At the r²SCAN+rVV10 level, AgI (silver monoiodide) (P6_3mc, #186) shows a heat of formation of -0.27 eV/atom. Experiment gives AgI (hexagonal, P63mc) a formation enthalpy of -14.9 kcal/mol.

At the r²SCAN level, BaTc2P2 (I4/mmm, #139) shows a heat of formation of -0.88 eV/atom.

According to r²SCAN, CaW2B6 (Immm, #71) has a heat of formation of -0.39 eV/atom.

According to HSE, Ca2Nb2O7 (Cc) has a heat of formation of -2.99 eV/atom. Experiment gives Ca2Nb2O7 (P21) a formation enthalpy of -3346 kJ/mol (298.15 K).